Computed values

Formula; Space group; System; Method; Remark; Result; expt.
C1 Hf2 N2 Zr1; I4/mmm; -; SCAN; -; DOS near EF (about ±0.2 eV) 0.224 states/eV per atom; -
Ag1 Cu2 Pt1; I4/mmm; -; DFT (r2SCAN); -; "unit-cell edge length a 4.040 Å; lattice parameter c 6.777 Å; density ρ 12.91 g cm⁻³; average nearest-neighbor distance 2.636 Å"; -
C4 Si3 Ti1; P-4m2; at 8 GPa; AK13; -; calculated band-gap energy 1.69 eV; -
Co1 H6 Y1; R-3m; -; DFT (r2SCAN); -; "minimum optical phonon frequency ω_min at the Γ point (imaginary modes negative) 90.34 cm^-1; ⟨ε∞⟩ 6.958; direction-averaged n(0) 2.638; birefringence n∥ − n⊥ relative to the optic axis 0.110"; -
WMoRh2; P4/mmm; -; DFT (LDA); without LO-TO splitting; top zone-centre optical mode 228 cm^-1; -
Bi1 Pd4 Sn1; F-43m; on the lattice of Ag4SnBi; DFT-PBEsol; without LO-TO splitting; top zone-centre optical mode 206 cm^-1; -
Cd3BeN2O; P4/mmm; -; SevenNet-0 (machine-learned potential); without LO-TO splitting; top zone-centre optical mode 1280 cm^-1; -
Fe5 Nb1; F-43m; at 6 GPa; WC; -; calculated band-gap energy 0.00 eV; -
Na1 S1 Se1 Tl1; I212121; -; hybrid DFT (HSE06); -; cell volume per atom 30.0 Å³ per atom; -
Pb2C; I-4m2; -; OFR2; -; cell volume per atom 24.6 Å³ per atom; -
rock-salt NbC; Fm-3m; +2% biaxial strain in the (110) plane; hybrid DFT (HSE06); -; cell volume per atom 11.3 Å³ per atom; unstrained NbC (Fm-3m): volume = 11.16 Å³/atom (diffraction)
Nb3 Se2; R-3m; -; DFT (r2SCAN); -; cell volume per atom 18.8 Å³ per atom; -
Al1 Fe2 Mo1; Fm-3m; -; r²SCAN+SOC; "not the ground state; doubtful"; magnetization M 0.83 μB per atom; -
Ag1 Co4 Nb1; F-43m; -; PET-OMat-S (machine-learned potential); -; formation energy per atom 0.02 eV per atom; -
Ni2 Zn3 Zr1; P6/mmm; -; HSE03; -; calculated band-gap energy 0.00 eV; -
N3 Sr1 Ti2; Immm; -; DFT-PBEsol; -; formation energy per atom -1.60 eV per atom; -